DFT results

When F_{O} in Sn₄Al₇Mg₄Na₁₅O₃₀ in No. 5 is calculated with a hydrogen-like model (on r2SCAN's band mass) (remark: a hydrogen-like estimate), the donor level below the CBM is 0.08 eV and the distance of the deepest charge transition level from the closer band edge is 0.08 eV. We ran an estimate of Ce³⁺'s light (PBEsol ΔSCF and a learned potential's force constants) on Al₅Lu₂GdO₁₂ in No. 98 and found that its estimated ΔE_Stokes(Ce³⁺) is 0.21 eV and its estimated spectral width of each of the two luminescence bands of trivalent cerium at 300 K is 197 meV.